{"formula": "trigonal RuAgCu", "sg": "P3m1", "xc": "DFT (PBEsol)", "N(E) within ~0.2 eV of E_F [states/eV per atom]": 0.930}
{"formula": "hexagonal NbWS2Se2", "sg": "P-6m2", "case": "ε_biax = +2% in the (0001) plane", "xc": "r2SCAN meta-GGA", "N(E) within ~0.2 eV of E_F [states/eV per atom]": 0.429}
{"formula": "SnSi2Ge3", "sg": "P3m1", "case": "+3% biaxial strain in the (0001) plane", "xc": "DFT (PBEsol)", "N(E) within ~0.2 eV of E_F [states/eV per atom]": 0.046, "elastic strain energy [meV/atom]": 19.01, "average in-plane stress (σ_xx + σ_yy)/2 (tensile > 0) [GPa]": 4.119}
{"formula": "tetragonal lead ferrotantalate", "sg": "P4/mmm", "case": "lattice parameters set to Ba2FeTaO6 values", "xc": "DFT (PBE)", "N(E) within ~0.2 eV of E_F [states/eV per atom]": 0.251, "spin polarization near the Fermi level [%]": -58.13, "maximum site-projected spin moment [Bohr magnetons]": 3.633, "experiment": "unstrained Pb2FeTaO6 (alloy, R3m): ordered moment = 3.08 μB (for Fe, 10 K, neutron powder diffraction)"}
{"formula": "tetragonal Li3SeS2", "sg": "P4/mmm", "xc": "revPBE+D3(BJ)", "N(E) within ~0.2 eV of E_F [states/eV per atom]": 0.311}
{"formula": "rhombohedral PtCoSi4", "sg": "R-3m", "xc": "LAK", "N(E) within ~0.2 eV of E_F [states/eV per atom]": 0.179}
{"formula": "monoclinic TiHfSe2Te2", "sg": "Pm", "xc": "optB88-vdW", "remark": "doubtful", "N(E) within ~0.2 eV of E_F [states/eV per atom]": 0.258}
{"formula": "NbReSe2Te2", "sg": "P2/m", "xc": "DFT (PBE)", "N(E) within ~0.2 eV of E_F [states/eV per atom]": 0.423}
{"formula": "rhombohedral CuGaSn2O6", "sg": "R3", "xc": "DFT (PBE)", "remark": "doubtful", "N(E) within ~0.2 eV of E_F [states/eV per atom]": 0.185}
{"formula": "ZnSbPO", "sg": "P4/nmm", "case": "at 3 GPa", "xc": "DFT-LDA", "N(E) within ~0.2 eV of E_F [states/eV per atom]": 0.089}
{"formula": "tetragonal ordered Ta0.5Nb0.5Al3", "sg": "P4/mmm", "xc": "WC", "N(E) within ~0.2 eV of E_F [states/eV per atom]": 0.131}
{"formula": "orthorhombic NbW3C4", "sg": "Imm2", "case": "ε_biax = -1.5% in the (100) plane", "xc": "DFT (PBE)", "N(E) within ~0.2 eV of E_F [states/eV per atom]": 0.377, "elastic strain energy [meV/atom]": 11.96, "average in-plane stress (σ_xx + σ_yy)/2 (tensile > 0) [GPa]": -11.87}
{"formula": "W5Mo2", "sg": "I4/mmm", "xc": "r2SCAN meta-GGA", "N(E) within ~0.2 eV of E_F [states/eV per atom]": 0.462}
{"formula": "hexagonal ZrTiMoC", "sg": "P-6m2", "xc": "DFT (PBE)", "N(E) within ~0.2 eV of E_F [states/eV per atom]": 0.918}
{"formula": "cubic niobium(III) nitride", "sg": "F-43m", "case": "lattice parameters set to HfN values", "xc": "optB88-vdW", "N(E) within ~0.2 eV of E_F [states/eV per atom]": 0.795}
{"formula": "PtCo2Al6", "sg": "P4/mmm", "case": "at 2 GPa", "xc": "DFT (PBEsol)", "N(E) within ~0.2 eV of E_F [states/eV per atom]": 0.504}
{"formula": "rhombohedral ordered Sn0.375Si0.625", "sg": "R3m", "xc": "DFT-LDA", "remark": "doubtful", "N(E) within ~0.2 eV of E_F [states/eV per atom]": 0.023}
{"formula": "Ta6NiZn", "sg": "Pm-3", "xc": "DFT (PBEsol)", "N(E) within ~0.2 eV of E_F [states/eV per atom]": 1.385}
{"formula": "hexagonal SnBi5", "sg": "P-62m", "xc": "DFT (PBE)", "remark": "doubtful", "N(E) within ~0.2 eV of E_F [states/eV per atom]": 0.614}
{"formula": "rhombohedral CuInO3", "sg": "R3m", "xc": "DFT (PBE)", "N(E) within ~0.2 eV of E_F [states/eV per atom]": 0.384}
{"formula": "orthorhombic TiTaGe4", "sg": "F222", "xc": "AM05", "N(E) within ~0.2 eV of E_F [states/eV per atom]": 0.344}
{"formula": "orthorhombic Ti2CuAl", "sg": "Pmmm", "case": "shear strain of +1.5% between the [001] and [100] directions", "xc": "PW91", "N(E) within ~0.2 eV of E_F [states/eV per atom]": 1.013}
{"formula": "rhombohedral FeCoSi4", "sg": "R-3m", "case": "(0001) in-plane biaxial strain of +2.4%, no out-of-plane cell relaxation", "xc": "DFT-LDA", "N(E) within ~0.2 eV of E_F [states/eV per atom]": 0.615}
{"formula": "tetragonal MnFePtNi", "sg": "P4mm", "xc": "r2SCAN+rVV10", "N(E) within ~0.2 eV of E_F [states/eV per atom]": 0.566, "mean Fermi speed [10⁵ m/s]": 4.867, "spin polarization near the Fermi level [%]": -47.52, "maximum site-projected spin moment [Bohr magnetons]": 3.741}
{"formula": "tetragonal CeTi2Ga2Sb", "sg": "P4mm", "xc": "DFT (PBE)", "remark": "doubtful", "N(E) within ~0.2 eV of E_F [states/eV per atom]": 1.723}
{"formula": "Ga2Al2N3As", "sg": "P3m1", "xc": "PBE+D4", "N(E) within ~0.2 eV of E_F [states/eV per atom]": 0.175}
{"formula": "tetragonal neodymium copper oxide", "sg": "I4/mmm", "xc": "DFT (PBE)", "N(E) within ~0.2 eV of E_F [states/eV per atom]": 1.574, "spin polarization near the Fermi level [%]": 95.20, "maximum site-projected spin moment [Bohr magnetons]": 2.853, "experiment": "ordered moment = 1.3 μB (for Nd, roughly, at 0.4 K, by neutron scattering, on a single crystal)"}
{"formula": "rhombohedral ZnAuGaO4", "sg": "R3m", "xc": "DFT (PBEsol)", "N(E) within ~0.2 eV of E_F [states/eV per atom]": 0.263}
{"formula": "tetragonal TaOsAuZn", "sg": "P4mm", "case": "under 8 GPa", "xc": "DFT (PBEsol)", "N(E) within ~0.2 eV of E_F [states/eV per atom]": 0.656, "mean Fermi speed [10⁵ m/s]": 3.296}
{"formula": "rhombohedral Na2MoCl3Br3", "sg": "R3m", "xc": "AM05", "N(E) within ~0.2 eV of E_F [states/eV per atom]": 0.602, "spin polarization near the Fermi level [%]": 100, "maximum site-projected spin moment [Bohr magnetons]": 1.710}
{"formula": "GaNi2Cu", "sg": "Fm-3m", "case": "on the lattice of TiNi2Cu", "xc": "DFT (PBE)", "N(E) within ~0.2 eV of E_F [states/eV per atom]": 0.604, "mean Fermi speed [10⁵ m/s]": 4.755, "maximum site-projected spin moment [Bohr magnetons]": 0.000}
{"formula": "tetragonal Li4NbO4", "sg": "I4/m", "case": "ε_biax = +1.5% in the (001) plane", "xc": "DFT (PBE)", "remark": "doubtful: the k-mesh, or the interpolation on it, may be too coarse", "N(E) within ~0.2 eV of E_F [states/eV per atom]": 0.030}